First-principles data

1. tetragonal Na$_{2}$O$_{4}$RbV (space group I$\bar{4}$2m): DFT (r2SCAN) E$_{form}$ -2.39 eV/atom
2. Ba2Sr2Se3Te (space group Pmmm), +1% biaxial strain in the (001) plane: SevenNet-0 (machine-learned potential) energy difference ΔE with respect to the unstrained lattice 1.516 meV atom⁻¹, mean biaxial stress (tension positive) 0.665 GPa
3. Fe (space group Fm-3m), +0.5% uniaxial strain along [111]: DFT (r2SCAN) (remark: doubtful) magnetization M 2.85 μ_B/atom; vs experiment: unstrained Fe (cubic): saturation moment per atom 2.22 μB (low temperature)
4. tetragonal As$_{3}$Ga$_{2}$In$_{4}$N$_{3}$ (space group P$\bar{4}$m2): PET-MAD-S 1.6 (machine-learned potential) lowest optical-branch frequency at the BZ center (negative for an imaginary mode) 37.62 cm^-1
5. orthorhombic Ag$_{2}$MgSe$_{4}$Te (space group Imma), Imma ordering, 62% unlike pairs: hybrid DFT (HSE06) (remark: doubtful: it includes the strain energy of another functional's geometry) E$_{form}$ -0.34 eV/atom
6. SnSO3 (space group P21/m): DFT-PBEsol E$_{form}$ -1.30 eV/atom
7. rhombohedral GaNiO$_{6}$Si$_{2}$ (space group R3): CHGNet 0.3.0 (machine-learned potential) C$_{44}$ 95.21 GPa, Hill-averaged Poisson ratio 0.301, aggregate compressional wave velocity V$_{P}$ 8.137 km/s, transverse acoustic velocity v$_{T}$ in polycrystalline form 4.343 km/s, θ$_{D}$^el 699.3 K
8. monoclinic BiBr$_{2}$Pb$_{4}$Sb (space group P2/m): HSE12s theoretical band gap 0.00 eV
9. tetragonal Fe$_{7}$Mn$_{3}$Ni$_{2}$Pd$_{2}$ (space group P4mm): DFT-PBEsol (remark: doubtful: the cells may be in different spin or electronic states, so their differences needn't come from the stated change) calculated density 9.303 g/cm³, ⟨d$_{NN}$⟩ 2.467 angstrom, a-axis lattice constant 2.524 angstrom, c lattice constant 24.82 angstrom
10. D022 InPd$_{3}$, -1% (001) biaxial strain: PET-OMat-S (machine-learned potential) mean atomic volume 16.4 Å³ per atom
11. trigonal SeTe$_{7}$V$_{4}$ (space group P3m1), constrained to the Mo$_{4}$SeTe$_{7}$ lattice: DFT (LDA) magnetization M 0.25 μ_B/atom
12. triclinic C$_{22}$H$_{19}$NOSe (space group P1): MACE-MPA-0+D3(BJ) (machine-learned potential) (remark: without LO-TO splitting) highest Γ-point phonon frequency 3159 cm^-1
13. A15 AuNb$_{3}$, -3.6% (001) biaxial strain: AM05 DOS near E$_{F}$ (about ±0.2 eV) 1.339 states/eV per atom
14. rutile ruthenium dioxide, -1% (001) biaxial strain: optB88-vdW theoretical band gap 0.00 eV; vs experiment: unstrained RuO2 (P42/mnm): band gap 0 eV (a metal, no gap)
15. trigonal MgSr$_{2}$Te$_{3}$ (space group P$\bar{3}$m1), P3m1 ordering, 17% unlike pairs: hybrid DFT (HSE06) E − E(P$\bar{3}$m1 order, 33% unlike pairs) 5.294 meV atom⁻¹
16. cubic Ca$_{2}$O$_{6}$TaZr (space group Fm$\bar{3}$m): v2-sregTM DOS near E$_{F}$ (about ±0.2 eV) 0.206 states/eV per atom